Calculated properties

Crystal & Space group & System & Theory & Remark & Result & experiment \\
\hline
AuCuCs$_{2}$Cl$_{2}$Br$_{4}$ & I4/mmm, tetragonal & - & HSE06 & - & calculated band-gap energy 1.3 eV & - \\
C$_{5}$H$_{10}$N$_{10}$O$_{2}$ & P$\bar{1}$, triclinic & - & r²SCAN+D3(BJ) & - & volume 10 A^3/atom & volume 10.41 Å³/atom (100 K, diffraction) \\
Bi$_{2}$NiMn$_{6}$ & P$\bar{6}$2m, hexagonal & -3% biaxial strain in the (10-10) plane & TM & - & net spin moment 0.0 Bohr magnetons per atom & - \\
SrNiRuGe2 & I-4m2 & +1.6% biaxial strain in the (100) plane & r²SCAN-L & - & electronic DOS in a window of about ±0.2 eV centered on the Fermi energy 0.358 states/eV per atom; E(ε) − E(0) 3.828 meV/atom; average in-plane stress (σ$_{xx}$ + σ$_{yy}$)/2 (tensile > 0) 2.152 GPa & - \\
SbAl$_{4}$N$_{2}$As$_{3}$ & I$\bar{4}$m2, tetragonal & - & WC & doubtful & electronic DOS in a window of about ±0.2 eV centered on the Fermi energy 0.320 states/eV per atom & - \\
Zr$_{4}$C$_{2}$AsSe & P$\bar{6}$m2, hexagonal & - & GAM & - & volume 16 A^3/atom & - \\
TlCsSe & P4/nmm, tetragonal & - & SCAN & doubtful & hole conductivity effective mass (directional harmonic mean) 1.461 mₑ & - \\
Sn$_{4}$Fe$_{3}$ & C2/m, monoclinic & at 4.5 GPa & r2SCAN & - & electronic DOS in a window of about ±0.4 eV centered on the Fermi energy 0.464 states/eV per atom; largest atomic spin magnetic moment 2.580 μB & - \\
Hf2NbAl & Cmcm & - & PBEsol & - & volume 19 A^3/atom & - \\
AlSc$_{4}$AgSe$_{8}$ & P$\bar{4}$2m, tetragonal & +1.2% uniaxial strain along [100] & HSE06 & - & calculated band-gap energy 2.6 eV & - \\
NaBaCdBi & F-43m & - & HSE06 & doubtful: two programs disagree under PBEsol & volume 34 A^3/atom & - \\
Mn$_{4}$MgSe$_{2}$Te$_{3}$ & I$\bar{4}$m2, tetragonal & no spin & PBEsol & - & calculated band-gap energy 0.0 eV & - \\
In$_{4}$CdAl$_{3}$La$_{4}$Mg$_{4}$ & P$\bar{4}$3m, cubic & - & GAM & - & electronic DOS in a window of about ±0.4 eV centered on the Fermi energy 0.582 states/eV per atom & - \\
VS3 & P-1 & +4.5% shear strain between [100] and [010] & r²SCAN+D3(BJ) & - & net spin moment 0.0 Bohr magnetons per atom & - \\
Al$_{4}$NiCoAg$_{2}$ & P4mm, tetragonal & on the lattice of Ru2CoNiAl4 & r2SCAN & - & second-order elastic constant C$_{13}$ 186.0 GPa; second-order elastic constant C$_{33}$ 301.4 GPa; second-order elastic constant C$_{44}$ 134.8 GPa; largest atomic spin magnetic moment 0.881 μB; Poisson's ratio (Hill) 0.320; speed of sound (longitudinal, polycrystalline) 6.777 km s⁻¹ & - \\
Ag$_{3}$PS$_{4}$ & Pmn2$_{1}$, orthorhombic & +4.5% shear strain between [001] and [010] & rSCAN & - & calculated band-gap energy 1.5 eV & unstrained Ag3PS4 (Pmn21): optical gap 2.43 eV (at room temperature, by diffuse reflectance) \\
Ag$_{2}$Mo$_{5}$ & C2/m, monoclinic & - & optB88-vdW & - & electronic DOS in a window of about ±0.2 eV centered on the Fermi energy 0.766 states/eV per atom & - \\
MoV$_{3}$C$_{4}$ & I4/mmm, tetragonal & - & r²SCAN+SOC & - & volume 9 A^3/atom & - \\
Al$_{2}$PtEu & R$\bar{3}$m, rhombohedral & - & PBEsol & - & theoretical density 7.997 g/cm³; avg. NN distance r$_{NN}$ 2.696 Å; lattice parameter a 4.251 Å; c-axis length 15.96 Å; minimum pair distance r$_{min}$ around Pt sites 2.529 Å & - \\
V$_{2}$MnBaK$_{2}$O$_{8}$ & P$\bar{3}$m1, trigonal & - & EV93 & - & calculated band-gap energy 1.8 eV & - \\
Mg2NbO3 & C2/m & - & PBEsol & doubtful: it relaxed to a cell whose proportions differ from the given one's by over 8% & volume 10 A^3/atom & - \\
GaTi$_{2}$BaO$_{6}$ & Cm, monoclinic & - & HSE06 & - & net spin moment 0.1 Bohr magnetons per atom & - \\
Pt$_{5}$S & C2/m, monoclinic & - & r2SCAN & - & Debye temperature from elastic wave velocities 234.0 K & - \\
CoCuK$_{2}$H$_{6}$ & P$\bar{3}$m1, trigonal & - & vdW-DF3-opt1 & doubtful & hole conductivity effective mass (directional harmonic mean) 1.881 mₑ & - \\
FeTi2Si2 & C2/m & -2% biaxial strain in the (001) plane & AM05 & - & electronic DOS in a window of about ±0.2 eV centered on the Fermi energy 0.533 states/eV per atom & - \\
Ti2Ag3 & I4/mmm & at 15 GPa & PBEsol & - & net spin moment 0.2 Bohr magnetons per atom & - \\
ZnPb$_{2}$Ge$_{2}$O$_{7}$ & P$\bar{4}$2$_{1}$m, tetragonal & at 9 GPa & PBEsol & - & volume 14 A^3/atom & - \\
Sn$_{3}$Cu$_{3}$Ag & I4mm, tetragonal & - & optB88-vdW & - & electronic DOS in a window of about ±0.2 eV centered on the Fermi energy 0.375 states/eV per atom & - \\
CdAg$_{2}$SiS$_{2}$Se$_{2}$ & C2, monoclinic & +1.6% biaxial strain in the (001) plane & TASK & - & hole conductivity effective mass (directional harmonic mean) 0.940 mₑ; median optical transition energy 6.673 eV & - \\
ferroelectric TaLiO$_{3}$ & - & - & QSGW & - & calculated band-gap energy 6.5 eV & band gap 4.7 eV \\
Sc4AuAg2Cd & R-3m & - & BEEF-vdW & - & formation energy per atom -0.4 eV/atom & - \\
Ta3GaC2 & P63/mmc & - & r2SCAN & - & formation energy per atom -0.7 eV/atom & - \\